Calculated properties

## NaLaRe2O6 [Pmn21]
DFT-r2SCAN results
mass per unit volume: 8.70 g cm⁻³
signed distance to the hull of all other phases (positive above): 97 meV atom⁻¹
cohesive energy per atom: 5.91 eV/atom

## Nd2O3 [P4/mbm]
DFT-HSE06 results
remark: 4f levels left out
theoretical smallest valence-to-conduction band separation at the same k-point: 2.19 eV
expt.: Nd2O3 (Ia-3): optical gap 4.8 eV (give or take 0.1, at an unstated temperature, by spectroscopic ellipsometry, on an epitaxial film)

## ZnReN2 [P63/mmc]
DFT-r2SCAN results
mass per unit volume: 10.81 g cm⁻³
cohesive energy per atom: 4.56 eV/atom
electronic density of states at the Fermi level N(E_F): 0.25 per eV per atom

## HfNi4B4 [P42/nmc]
DFT-PBE results
volume: 9.5 A^3/atom

## KMnCr2Te3 [P21/m]
DFT-PBE results
largest atom-resolved magnetic moment: 1.55 μB
magnetization: 0.00 T
min(E_non-FM) − E_FM: -32.9 meV per magnetic atom

## orthorhombic LiCuTa2S4 [Pnnm, No. 58]
r²SCAN+rVV10 results
mass per unit volume: 7.63 g cm⁻³
signed distance to the hull of all other phases (positive above): 85 meV atom⁻¹
cohesive energy per atom: 5.49 eV/atom

## hexagonal Zr3Pt3BeSi2 [P-62m, No. 189], no spin
DFT-r2SCAN results
volume: 15.9 A^3/atom

## trigonal HfGe2O6 [P-31m, No. 162]
DFT-PBE results
net magnetization: 0.00 μB per atom